First-principles data

Calculations on hexagonal NbB2 (-1.6% isotropic strain within the (10-10) plane) with DFT-PBEsol yield a softest optical mode frequency at q = 0 (negative if unstable) of 440.5 cm-1.

Calculations on Zn3CdAs4P4 in P1 with DFT-HSE06 yield a mass density of 4.811 g/cm3, a mean distance to the closest neighbouring atom of 2.370 Å, a lattice parameter a of 5.740 Å, a b-axis length of 5.863 Å, a lattice parameter c of 8.459 Å and a mean bond length at the Cd site for 4-fold coordination of 2.652 Å.

Calculations on wurtzite MgSe (-1.2% isotropic strain within the (10-10) plane) with DFT-r2SCAN yield an average volume per atom of 25.9 Å3/atom.

With MACE-MPA-0 (machine-learned potential), we obtain for Cr8N in Fm-3m (remark: doubtful: the cell is unstable against strain in DFT) a C11 of 124.4 GPa, a C12 of 183.5 GPa and a C44 of 48.77 GPa.

With HSE06+D3, we obtain for beta-HgI2 (at 2 gigapascals) a longest I–neighbour distance in the first coordination sphere of 2.659 Å and a volume change of -18.01 %.

With MACE-MPA-0 (machine-learned potential), we obtain for BaSrCa2O2S2 in P3m1 a bulk modulus of 46 GPa.

With BEEF-vdW, we obtain for Cu2ZnSnS4 in I-4 (-2.4% biaxial strain in the (001) plane) an average volume per atom of 20.5 Å3/atom. Experiment gives unstrained Cu2ZnSnS4 (I-4) a volume of 20.02 Å³/atom (293 K, diffraction).

With DFT-HSE06, we obtain for La6MoO12 in R-3 a calculated Eg^dir of 3.748 eV.